First-principles data

crystal  space group  case  method  remark  result  experiment
Mn (manganese)  Fm-3m  (110) surface, 16.1 Å thin film  PBE  doubtful  work function φ 4.3 eV  Mn (I-43m): work function = 3.91 eV (thermionic)
Al1 N3 Sc1 Y1  P3m1  -  PBEsol  -  calculated width of the largest electronic gap close to E$_{F}$ 0.281 eV; calculated electronic gap between occupied and empty levels 0.281 eV  -
In2 N1 P1  P3m1  C-for-N substitution, 1 in every 9 substituted  PBE  doubtful  total spin magnetic moment of the cell 0.193 μB; largest atomic spin magnetic moment 0.016 μB  -
fluorite-type cobalt disilicide  Fm-3m  (111) surface, 12.3 Å thin film  PBEsol  -  average distance from each atom to its closest neighbor 2.288 Å; film thickness t from the outermost nuclear positions 10.49 Å; shortest interatomic contact 2.272 Å  -
Mg2 S1 Se6 Si1  R3  atomically thin sheet, 3L  LDA  -  calculated bandgap 0.0 eV  -
RuCuAl2  Cmme  Pd substituting for Cu, 1 in 8  PBEsol  -  cell parameter a 5.075 Å; unit cell dimension b 8.147 Å; c 5.119 Å; avg. dopant–NN distance (12 neighbors) 2.694 Å; per-atom volume change ΔV/V$_{0}$ 0.745 %  -
Al1 Zn1  P-6m2  In-for-Al substitution, 1 in every 18 substituted  PBE+D3  doubtful  density of electronic states g(E) within roughly 0.4 eV on either side of the Fermi level 0.317 states/eV per atom  -
2H-tungsten disulfide  P6$_{3}$/mmc  atomically thin sheet, 4L  vdW-DF-cx  -  ionisation energy 5.3 eV  WS2 (R3m): ionisation energy = 5.74 eV (film, 1 layer)